Computed values

formula  space group  observed  theory  result
Cs2LiGaBi2  Ibam  -  r2SCAN+rVV10  energy of formation -0.53 eV per atom
Cs$_2$HBO$_2$  Cmc2$_1$  -  r2SCAN  volume 20.2 Å³ per atom
Sc$_8$OsAg$_2$  C2/m  -  r2SCAN  plasma frequency 0.96 eV; rms Fermi velocity 1.83 ×10⁵ m/s; resistivity times mean free path 106 ×10⁻¹⁶ Ω m²; lowest plasma frequency 0.75 eV; highest plasma frequency 1.10 eV; resistivity times mean free path along best axis 81.7 ×10⁻¹⁶ Ω m²
Cu$_4$Zn$_5$  I4/mmm  -  r2SCAN  unscreened plasma energy of free electrons 9.40 eV; least unscreened plasma energy over polarisations 9.29 eV; lowest plasmon 12.25 eV; plasmonic quality −ε1/ε2 at 633 nm 0.82; sunlight absorbed by an opaque piece 20 %; daylight through a 10 nm film 27 %
Sc$_2$Ir$_2$Zn  Immm  -  r2SCAN  quadrupole coupling size (Zn) 34.4 MHz; highest NQR line (Zn) 9.82 MHz
SrCaF$_4$  R-3m  -  r2SCAN  distance to the next valence band 0.06 eV
SrLaMg$_{10}$  Pmmm  -  r2SCAN  quadrupole coupling size (La) 6.17 MHz; highest NQR line (La) 1.32 MHz
MoCr$_2$Si$_6$  C222  -  r2SCAN  mean Bader basin volume (Mo) 13.9 Å³; mean Bader basin volume (Cr) 10.1 Å³; mean Bader basin volume (Si) 12.6 Å³
C17H13NO3  P-1  -  r2SCAN+rVV10  energy of formation -0.17 eV per atom
Zr$_2$Ni$_6$Cu  C2/m  -  r2SCAN  nearest neighbours (Ni–Ni) 2.34 Å; nearest neighbours (Ni–Cu) 2.35 Å; nearest neighbours (Zr–Ni) 2.71 Å
InCr$_5$S$_8$  P1  -  HSE06  computed least direct gap 1.75 eV
CaSnO$_3$  P2$_1$/c  CaSnO3 (perovskite type, Pnma): density 5.572 g/cm³ (X-ray cell volume)  r2SCAN  energy above hull 52 meV/atom; cohesive energy 5.22 eV/atom; density 5.33 g/cm³; formation energy with spin-orbit coupling -2.443 eV/atom
VTeSe$_4$  C2/m  -  r2SCAN + spin-orbit coupling  magnetic anisotropy constant 0.44 MJ/m³; magnetic anisotropy energy 0.40 meV per magnetic atom; spin magnetisation 0.09 T
Sr$_3$Mg$_3$Sn$_8$  Immm  -  r2SCAN  reflectance (450 nm) 61 %; reflectance (550 nm) 62 %; reflectance (633 nm) 60 %; reflectance (650 nm) 60 %
YbSnTeO$_6$  P312  -  r2SCAN  plasma frequency 0.85 eV; rms Fermi velocity 0.81 ×10⁵ m/s; resistivity times mean free path 98.1 ×10⁻¹⁶ Ω m²; lowest plasma frequency 0.64 eV; highest plasma frequency 0.94 eV; resistivity times mean free path along best axis 92.5 ×10⁻¹⁶ Ω m²
GdScSi  I4/mmm  -  r2SCAN  quadrupole coupling size (Sc) 11.2 MHz; highest NQR line (Sc) 2.19 MHz; field gradient Vzz (Si) -0.37 ×10²¹ V/m²; field gradient's asymmetry (Si) 0.00
Sr2Mg(BO3)2  R-3m  Sr2Mg(BO3)2 (C2/m): optical gap 7.21 eV (single crystal, UV cut-off edge in transmission)  HSE06  computed band gap 6.19 eV
Mg2Au8Ge  Immm  -  r2SCAN  permittivity at 633 nm (ε1) -16; permittivity at 633 nm (ε2) 18
LaRh$_3$As  I4mm  -  r2SCAN  shear modulus 47.2 GPa; Young's modulus 128 GPa; Poisson ratio 0.36; density 9.53 g/cm³; hydrostatic bulk modulus 154 GPa; universal anisotropy index 0.14
Pd$_{12}$InSn$_3$  P4/mmm  -  r2SCAN  permittivity at 633 nm (ε1) -11; permittivity at 633 nm (ε2) 32
ScNi$_2$Si$_2$  I4/mmm  -  r2SCAN  colour CIELAB (L*) 70; colour CIELAB (a*) 5; colour CIELAB (b*) 2; colour CIELAB (C*) 5
Ta$_3$InC  Cmcm  -  r2SCAN  interband ε2 (0.5 eV) 45; interband ε2 (0.75 eV) 35; interband ε2 (1 eV) 33; interband ε2 (1.25 eV) 31; interband ε2 (1.5 eV) 25; interband ε2 (2 eV) 21
YbYAgS$_3$  C2/m  -  r2SCAN  electrons per atom (filled shells, S 3p) 4.8; band centre from the Fermi level (filled shells, S 3p) -4.24 eV
AgHf$_4$S$_8$  R-3m  -  r2SCAN  energy of formation -1.59 eV per atom
CuMg$_2$IrO$_6$  P2$_1$/c  -  r2SCAN  nearest neighbours (Cu–O) 1.85 Å; nearest neighbours (Ir–O) 1.91 Å; nearest neighbours (Mg–O) 2.00 Å
KNaRhCl6  P312  -  r2SCAN+rVV10 shifted to the HSE06 gap  refractive index at 589 nm (across c) 2.07; refractive index at 589 nm (along c) 3.50
Ag$_2$AuF$_6$  C2/c  -  r2SCAN  mean Bader charge (Ag) 1.08 e; mean Bader charge (Au) 1.52 e; mean Bader charge (F) -0.61 e
La$_4$Pt$_2$O  I4/mmm  -  r2SCAN  wavelength (dip in reflectance) 440 nm; reflectance (dip in reflectance) 31 %
C$_{12}$H$_{14}$Cl$_2$N$_2$Pd  P-1  -  r2SCAN+rVV10  nearest neighbours (H–C) 1.08 Å; nearest neighbours (N–C) 1.34 Å; nearest neighbours (N–Pd) 2.02 Å; nearest neighbours (Pd–Cl) 2.31 Å
CaAu$_4$In$_5$  C2/m  -  r2SCAN  interband ε2 (3 eV) 8.0; interband ε2 (5 eV) 3.6
Ti$_3$IrN  Imma  -  r2SCAN  resistivity times mean free path along worst axis 26.0 ×10⁻¹⁶ Ω m²
TbBi2O4I  P4/mmm  -  r2SCAN  quadrupole coupling size (O) 4.17 MHz; highest NQR line (O) 1.14 MHz; field gradient Vzz (I) 13.4 ×10²¹ V/m²; field gradient's asymmetry (I) 0.00; quadrupole coupling size (I) 223 MHz; highest NQR line (I) 66.8 MHz